Simulation summary

[r2SCAN+rVV10] Ba₁₁SnSiAs₈ [Iba2]: calculated band-gap energy = 0.67 eV
[DFT (r2SCAN)] (123̄2)-oriented Dy₃Er₃Pb₂B₂ surface [R3̄m]: surface energy = 1.43 J/m2
[DFT (r2SCAN)] CsLiMg₃Bi₂Se [Aem2]: ε_elec from r2SCAN = 6.77
[hybrid DFT (HSE06)] InSe [Pnma]: calculated band-gap energy = 1.90 eV [observed: InSe (ε and β): band gap = 1.25 eV (298 K, direct, approximate)]
[hybrid DFT (HSE06)] Ge₇Se [C2/m]: magnetic moment = 0.00 μB/atom
[DFT (r2SCAN)] Zn8TeSe7 [F-43m]: G-modulus = 29 GPa, elastic modulus = 76 GPa
[DFT (PBEsol)] Rh5SnSi2 [I4/mcm]: G-modulus = 30 GPa, elastic modulus = 87 GPa
[r2SCANh] Pb₄La₄Ti₇O₂₄ [I4/mmm]: calculated Eg^dir = 3.17 eV, calculated E_gap with SO coupling = 2.54 eV, ρ_calc = 6.92 g/cm3, formation energy with respect to competing phases = 27 meV/atom
[Boltzmann equation in PET-MAD, on a structure that the potential relaxed and DFT didn't] Ga₂O₃ [Ia3̄], temperature: 300: mean LTC at 300 K (phonon Boltzmann equation, machine-learned force field) = 9.46 W/(m·K), BTE-calculated κ_latt in the direction of easiest heat flow at 300 K (ML interatomic potential) = 9.46 W/(m·K), Boltzmann-transport lattice thermal conductivity κl along the poorest-conducting direction at 300 K from a machine-learned force field = 9.46 W/(m·K), κL,max/κL,min at 300 K (MLIP, BTE) = 1.00, isotopically pure mean κL at 300 K (MLIP, BTE) = 9.49 W/(m·K), mean frequency-normalised phonon linewidth at 300 K from MLIP-based Boltzmann transport = 2.50 % [observed: Ga2O3 (β, C2/m): thermal conductivity = 0.2 W/(cm K), or 20 W/(m K)]
[DFT (r2SCAN)] KSc(CN₂)₂ [Pbcn]: ρ_calc = 2.39 g/cm3, formation energy with respect to competing phases = -65 meV/atom, E_coh = 5.75 eV per atom
[HSE06, with r2SCAN's spin-orbit correction] NaCl-type BaO, wavelength: 248, thickness: 2000, diameter: 80, bias: 5, gap: HSE06, bands: semilocal: calculated photodiode band gap = 3.26 eV
[r2SCAN+rVV10] K₆NiC₈ [I4/mmm]: ρ_calc = 1.66 g/cm3, formation energy with respect to competing phases = 316 meV/atom, E_coh = 4.52 eV per atom
[r2SCAN+rVV10] FeO(OH) [R3m]: magnetic moment = 0.00 μB/atom
[DFT (r2SCAN)] Ti₇NbN₈ [Fm3̄m]: electron-phonon resistivity at 300 K = 27.2 μΩ-cm
[DFT (r2SCAN)] Ca₄MgS₅ [Immm]: mean atomic volume = 22.0 Å3/atom
[r2SCAN, from the optical spectrum] LuMgAu₂Sn₂ [P4̄m2]: plasma frequency of the Drude term = 4.24 eV
[DFT (r2SCAN)] (101)-oriented Ta₅Nb₄Ni₂₈ surface [C2/m], no spin: surface energy = 2.89 J/m2
[r2SCAN+rVV10] Si₄TeS₂ [Pmn2₁]: E_form = -0.24 eV per atom
[r2SCAN+rVV10] UOsTe [F4̄3m]: B0 = 139 GPa
[DFT (r2SCAN)] PbRh₂O₄ [Pmmn]: ρ_calc = 8.27 g/cm3, E_coh = 4.55 eV per atom
[r2SCAN+rVV10] Na2LuIn3Te6 [P-3m1]: magnetic moment = 0.00 μB/atom
[hybrid DFT (HSE06)] LaGaGeO₅ [C2/c]: calculated band-gap energy = 5.11 eV
[r2SCAN+rVV10] RbZnP [Cmce]: mean atomic volume = 27.2 Å3/atom
[DD-r2SCANH with spin-orbit coupling] NbFeSb [F-43m]: calculated band-gap energy = 0.97 eV [observed: band gap = 0.51 eV (at an unstated temperature, from high-temperature transport measurements)]
[r2SCAN, from the optical spectrum] Sr₃LaO₄ [P4/mmm]: plasma frequency of the Drude term = 3.19 eV
[r2SCAN+rVV10] NaSnCl₃ [R3c]: maximum electromechanical coupling coefficient k_t² = 37.0 %, d33,max = 86.7 pC/N, maximum longitudinal piezoelectric stress coefficient = 0.96 C m⁻², maximum effective transverse piezoelectric coefficient e31,f = 0.63 C m⁻², largest g33 over all crystal orientations = 528.3 mV m/N, maximum energy harvesting figure of merit e31,f²/ε = 3.1 GPa
[Boltzmann equation in r2SCAN, with Se's mass set to 32.1] pyrite-type RuSe₂, temperature: 300, mass of: Se, mass: 32.1: relative coherence contribution to the lattice thermal conductivity at 300 K (BTE, r2SCAN, one element's mass changed) = 1.00 %, r2SCAN BTE 4ph share of heat-carrying phonon scattering at T = 300 K with mass substitution on one element = 2.0 %, mean free path above which phonons carry half of the heat at 300 K (Boltzmann transport equation, r²SCAN, altered mass for one element) = 125.9 nm, a-axis lattice thermal conductivity κ_lat at 300 K with mass substitution on one element (r2SCAN, phonon BTE) = 25.67 W/(m·K), b-direction κph at 300 K from the Peierls–Boltzmann equation at the r²SCAN level, with one element assigned a different atomic mass = 25.67 W/(m·K), κL along c at 300 K (r2SCAN BTE, mass of one atomic species changed) = 25.67 W/(m·K)
[Boltzmann equation in PET-MAD, on a structure that the potential relaxed and DFT didn't] Zr₄O₅N₂ [Cc], temperature: 300: off-diagonal fraction κOD/κL at 300 K (phonon Boltzmann transport, MLFF) = 25.08 %, fractional four-phonon scattering rate Γ4/Γ_tot of heat-carrying phonons at 300 K from the Boltzmann transport equation (BTE) using an ML interatomic potential = 7.1 %, MLIP-BTE mean free path Λ50 at 50% thermal conductivity accumulation at 300 K = 62.1 nm, lattice thermal conductivity κa at 300 K (Boltzmann transport, ML potential) = 4.05 W/(m·K), b-axis lattice thermal conductivity at 300 K (machine-learned interatomic potential, phonon BTE) = 4.00 W/(m·K), c-axis lattice thermal conductivity at 300 K from the Boltzmann transport equation with a machine-learned potential = 3.91 W/(m·K)
[r2SCAN+rVV10] SrZrSe₃ [Pnma]: G-modulus = 29 GPa, elastic modulus = 74 GPa
[r2SCANh] Tl₄ZrTi₂O₈ [C2/m]: mean atomic volume = 19.2 Å3/atom
[r2SCAN+U] K₅Ni₂O₄F [P4/nmm]: B0 = 34 GPa
[DFT (r2SCAN)] pyrochlore Dy₂Sn₂O₇: electron effective mass in the lightest direction = 0.36 m0, heaviest principal electron mass = 0.36 m0, DOS effective mass of electrons mde = 0.35 m0, CB to CB+1 separation ΔE at the CBM k-point = 1.80 eV, smallest vertical gap to the next band up among states near the conduction band edge = 1.68 eV, splitting between the spin-up and spin-down conduction band minima = 0.00 eV